Calculations on Ag5PS4I2 [Amm2] with revPBE+D3(BJ) yield an electron band mass of 0.20 m0.

With r²SCAN, we obtain for AgCuSn [I4/mmm] (-1% uniaxial strain along [110]) a volume per atom of 18.3 A^3/atom.

Calculations on V6PtSi [Pm-3] with MACE-MPA-0 (machine-learned potential) yield a ΔHf of -0.43 eV per atom.

Calculations on SnCuO2 [P4mm] with vdW-DF yield a ΔHf of -0.98 eV per atom.

Calculations on Zn2SSe [P-4m2] with PBEsol yield a calculated energy band gap of 1.54 eV.

Calculations on vacancy-ordered double perovskite cesium tin(IV) iodide (-1% uniaxial strain along [111]) with WC (remark: without LO-TO splitting) yield a highest-frequency Γ mode without LO–TO splitting of 164 cm-1.

With SevenNet-0 (machine-learned potential), we obtain for RuIrNi2Al4 [R-3m] a lowest q = 0 optical phonon frequency ν_opt (minus sign if imaginary) of 84.05 cm-1.

Calculations on Ga3AlO6 [R3] with PW91 yield an electron band mass of 0.26 m0.

With r²SCAN, we obtain for CaFe2S4 [I41/amd] (remark: doubtful: the result may owe much to the strain of another method's geometry) a calculated energy band gap of 0.00 eV.

With PW91, we obtain for rock salt scandium phosphide a volume per atom of 18.7 A^3/atom. Experiment gives ScP (Fm-3m) a volume of 18.74 Å³/atom (diffraction).

With LDA, we obtain for manganese selenide [F-43m] (spins alternating (111) planes) a magnetic moment per atom of 0.00 μ_B/atom.

Calculations on MgMn4O8 [R-3m] (spins alternating (11-20) planes) with PBE (remark: doubtful) yield a DOS near EF (about ±0.4 eV) of 0.391 states/eV per atom and a spin polarization near EF of 41.35 %.